Calculated properties

L12 Pd3Sn, +3.6% biaxial strain in the (001) plane by PET-OMat-S (machine-learned potential) => E_strain 19.34 meV atom⁻¹, average in-plane normal stress (+ tensile, − compressive) 4.827 GPa
Ca3Sr3As4P2 in P-62m by PET-OMAD-S (machine-learned potential) => incompressibility 47 GPa
YAu2In in Fm-3m, on the lattice of ZrAu2In by HISS (remark: doubtful) => Fermi velocity averaged over the Fermi surface 10.37 10⁵ m/s
Si5C in Imm2, at 3 GPa by r²SCAN => atomic volume 16 Å3/atom
ZrTiCSe in P-6m2 by MACE-MPA-0 (machine-learned potential) => G_VRH 90.34 GPa, Young's modulus E in the Hill approximation 225.6 GPa, elastic stiffness coefficient c11 267.3 GPa, elastic stiffness coefficient c12 88.63 GPa, elastic stiffness coefficient c13 94.42 GPa, elastic stiffness coefficient c33 255.3 GPa
CdAlSbSe in R3m by M06-2X => calculated lowest direct bandgap 3.331 eV
ordered Ga0.25In0.75As in P2/m by HSEsol => calculated band gap 0.0 eV [experimental value: Ga0.25In0.75As (alloy, F-43m): band gap = 0.57 eV (13 K, photoluminescence)]
KGeSb in P3m1 by BEEF-vdW => elastic stiffness coefficient c44 13.59 GPa, Poisson's ratio (Hill) 0.246, polycrystalline longitudinal elastic wave velocity vl 3.379 km s⁻¹, isotropic aggregate VS 1.961 km s⁻¹, θD from the mean sound velocity 200.3 K
FeCo3Pt2 in P2/m by EAM (force field) (remark: without LO-TO splitting) => highest-frequency Γ mode without LO–TO splitting 280 1/cm
Ti4PdAg3 in P4/mmm by vdW-DF3-opt1 => atomic volume 16 Å3/atom
Hg2Zn4TeSSe4 in C2, +2.4% shear strain between [100] and [010] by GGA-PBEsol => E_strain 1.393 meV atom⁻¹, shear stress 0.753 GPa
mercury(II) molybdate in C2/c, +1.6% uniaxial strain along [100] by PET-OMat-S (machine-learned potential) => E_strain 1.491 meV atom⁻¹, uniaxial normal stress (compression negative) 2.070 GPa
Mg2Y3Ag in P4/mmm by PET-OMat-S (machine-learned potential) => incompressibility 46 GPa
MnNi2 in C2/m by SevenNet-0 (machine-learned potential) (remark: not the ground state; without LO-TO splitting) => highest-frequency Γ mode without LO–TO splitting 267 1/cm
BaSrHgP2 in Cmc2_1 by PBE0 => θD from the mean sound velocity 239.7 K
AlSb in P63/mmc, +2% biaxial strain in the (0001) plane, other dimensions held by HSEsol => minimum optical phonon frequency ω_min at the Γ point (imaginary modes negative) 103.5 1/cm